DFT results

Cs4PtTe (P4/mmm) by r²SCAN -> mean Bader charge (Cs) 0.72 e, mean Bader charge (Pt) -1.41 e, mean Bader charge (Te) -1.45 e
monoclinic Ba6YCu3O11 (Cm, no. 8) by r²SCAN -> electrons per atom (filled shells, O 2p) 5.2, band centre from the valence band top (filled shells, O 2p) -1.97 eV
NaV2O5 (Pmn21) by r2SCAN+U shifted to the HSE06 gap -> refractive index at 589 nm (along a) 2.15, refractive index at 589 nm (along b) 2.19, refractive index at 589 nm (along c) 4.60
orthorhombic CaLaRh2Ga4 (Amm2, no. 38) by r²SCAN -> shear modulus 27.5 GPa, Young's modulus 73.5 GPa, Poisson ratio 0.34, density 7.05 g/cm³, hydrostatic bulk modulus 68.6 GPa, universal anisotropy index 2.4
Cs10AlO5 (Pnnm) by r2SCAN+rVV10 -> electrons per atom (filled shells, Cs 5p) 5.9, band centre from the Fermi level (filled shells, Cs 5p) -10.22 eV, electrons per atom (filled shells, Al 3p) 0.7, band centre from the Fermi level (filled shells, Al 3p) -3.96 eV, electrons per atom (filled shells, O 2p) 5.4, band centre from the Fermi level (filled shells, O 2p) -2.56 eV
orthorhombic ordered Mg0.5Zn0.5Al3 (Amm2, no. 38) by r²SCAN -> field gradient Vzz (Mg) 0.22 ×10²¹ V/m², field gradient's asymmetry (Mg) 0.59, quadrupole coupling size (Mg) 1.05 MHz, highest NQR line (Mg) 0.297 MHz
monoclinic C14H14O7Zn (P2_1, no. 4) by HSE -> theoretical band gap 3.6 eV
tetragonal Ca4Bi2Te (I-42d, no. 122) by r2SCAN + spin-orbit coupling -> valence spin splitting 0.00 meV, valence spin splitting coefficient α 0.10 eV Å, conduction spin splitting 3 meV
Nb7Mo (I4/mmm) by r²SCAN -> elastic constant (C11) 209 GPa, elastic constant (C12) 200 GPa, elastic constant (C13) 143 GPa, elastic constant (C33) 264 GPa, elastic constant (C44) 7.0 GPa, elastic constant (C66) 59.5 GPa
CaMg14Zr (P-6m2) by r²SCAN -> colour CIELAB (L*) 91, colour CIELAB (a*) 0.00, colour CIELAB (b*) 1, colour CIELAB (C*) 1
tetragonal LaPd2SbP (P4/nmm, no. 129) by r²SCAN (remark: metallic, and in good metals electrons carry most of the heat) -> bulk over shear modulus 3.06, longitudinal sound speed 4.45 km/s, transverse sound speed 2.12 km/s, mean sound speed 2.39 km/s, Debye temperature 260 K, minimum lattice thermal conductivity 0.65 W/(m K)
hexagonal Ca3AgAl3Ge2 (P-62m, no. 189) by r²SCAN -> plasma frequency 2.67 eV, rms Fermi velocity 6.08 ×10⁵ m/s, resistivity times mean free path 43.0 ×10⁻¹⁶ Ω m², lowest plasma frequency 2.57 eV, highest plasma frequency 2.71 eV, resistivity times mean free path along best axis 41.8 ×10⁻¹⁶ Ω m²
monoclinic C6H14Cl2CuN6O4 (P2_1/c, no. 14) by r2SCAN+rVV10 -> volume 9 Å³/atom; vs measured: volume = 9.93 Å³/atom (293 K, diffraction)
K4BeBi2 (R-3m) by r2SCAN+rVV10 -> field gradient Vzz (Be) -1.04 ×10²¹ V/m², field gradient's asymmetry (Be) 0.00, quadrupole coupling size (Be) 1.33 MHz, highest NQR line (Be) 0.663 MHz, field gradient Vzz (Bi) -3.44 ×10²¹ V/m², field gradient's asymmetry (Bi) 0.00
tetragonal AcRuAsH (P4/nmm, no. 129) by r²SCAN -> band centre from the Fermi level (filled shells, As 4s) -11.93 eV, electrons per atom (filled shells, As 4p) 3.4, band centre from the Fermi level (filled shells, As 4p) -4.33 eV, electrons per atom (filled shells, H 1s) 1.1, band centre from the Fermi level (filled shells, H 1s) -4.39 eV
NiCuAu6 (I4/mmm) by r²SCAN -> permittivity at 633 nm (ε1) -13, permittivity at 633 nm (ε2) 13